First-principles data

Within r2SCAN, LuScIn4S8 (C2/m) (-1% biaxial strain in the (010) plane) is found to have a volume of 23.7 Å³/atom.
ordered ZrS1.75Te0.25 (#160) was studied in HISS, where its calculated smallest direct gap equals 1.071 eV and its hole mass (harmonic mean over directions) equals 0.669 m_e.
Within rSCAN, BaSrAgBi (#216) (at 2 GPa) is found to have a volume of 33.2 Å³/atom.
Si (#12) was studied in EDIP (force field), where its volume equals 21.3 Å³/atom. As measured, Si (Fd-3m) has a volume of 20.02 Å³/atom (300 K, diffraction).
Within PBEsol, NiAu2Zn (#123) is found to have an elastic Debye temperature of 257.1 K.
RuNiGe2 (#225) was studied in LDA (remark: doubtful: it includes the strain energy of another functional's geometry), where its energy of formation equals -0.06 eV/atom.
Within HSE06, Ba3ZrTi2O9 (#164) is found to have a calculated band gap of 3.64 eV.
HfN (#194) was studied in LDA, where its density of states within about 0.2 eV of the Fermi level equals 0.253 states/eV per atom and its mean Fermi velocity equals 5.371 10⁵ m/s.
Na3Hg2In3Te8 (#81) was studied in MACE-MPA-0 (machine-learned potential), where its volume equals 38.4 Å³/atom.
Within HISS, La3AlO (#221) is found to have a density of states within about 0.2 eV of the Fermi level of 0.462 states/eV per atom.
Within optB86b-vdW, Zr4CN (#65) ((010) plane strained biaxially by -2%) is found to have a density of states within about 0.2 eV of the Fermi level of 0.623 states/eV per atom, an energy relative to the unstrained cell of 15.90 meV/atom and a mean in-plane stress, positive in tension of -7.808 GPa.
Within r2SCAN, BiSbGeO5 (#8) (remark: without LO-TO splitting) is found to have a top optical phonon of 896 cm-1.
Within r2SCAN, In4NAs2P (#156) (remark: without LO-TO splitting) is found to have a top optical phonon of 507 cm-1.
Within r2SCAN, MnFe (#123) is found to have a density of 9.045 g/cm³, a mean distance to the nearest neighbour of 2.430 Å, a mean distance from Fe to its 12 nearest neighbours of 2.432 Å and a mean distance from Mn to its 12 nearest neighbours of 2.432 Å.
MoHfFeAl (#99) was studied in WC, where its net moment equals 0.25 μB/atom.
PdNiO2 (#166) was studied in r2SCAN+SOC, where its volume equals 10.6 Å³/atom.
Hf3TaPd2Sb6 (#42) was studied in HISS, where its density of states within about 0.4 eV of the Fermi level equals 0.352 states/eV per atom and its energy of mixing from Ta2PdSb3 and Hf2PdSb3 in the P-4m2 structure equals 2.326 meV/atom.
LiRuCl6 (#2) was studied in LDA, where its largest spin moment on one atom equals 1.462 μB.
NaGaGe (#194) was studied in SevenNet-0+D3(BJ) (machine-learned potential) (remark: doubtful: it relaxed to a cell whose proportions differ from the given one's by over 8%; without LO-TO splitting), where its top optical phonon equals 203 cm-1.
Within r2SCAN, TiCoAl (I4mm) (-1% uniaxial strain along [001]) is found to have a resistivity times mean free path, ρλ (in the basal plane) of 12.31 10⁻¹⁶ Ω m² and a resistivity times mean free path, ρλ (along c) of 14.24 10⁻¹⁶ Ω m².
Within PET-MAD-S 1.6 (machine-learned potential), Hf6ZrTiPd4 (#107) is found to have a transverse speed of sound in a polycrystal of 1.699 km/s and an elastic Debye temperature of 213.7 K.
Within r2SCAN, ordered CaSe0.25Te0.75 (#65) (uniaxially strained by +3% along [010], zero transverse strain) is found to have a mean distance to the nearest neighbour of 3.120 Å, a shortest distance from Te to its first shell of neighbours of 3.137 Å and a longest distance from Te to its first shell of neighbours of 3.294 Å.
Within MACE-MPA-0 (machine-learned potential), Mg2OsRuO8 (#3) is found to have a shear modulus (Hill average) of 51.80 GPa, a Young's modulus (Hill average) of 134.8 GPa, a highest zone-centre vibration of the computed cell of 747.7 cm⁻¹, an energy of mixing from MgRuO4 and MgOsO4 in the P2/c structure of -13.85 meV/atom, a Poisson's ratio (Hill average) of 0.301 and a longitudinal speed of sound in a polycrystal of 5.609 km/s.
Within PET-MAD-S 1.6 (machine-learned potential), Sc3Tl2InS6 (#12) is found to have a bulk modulus of 47 GPa.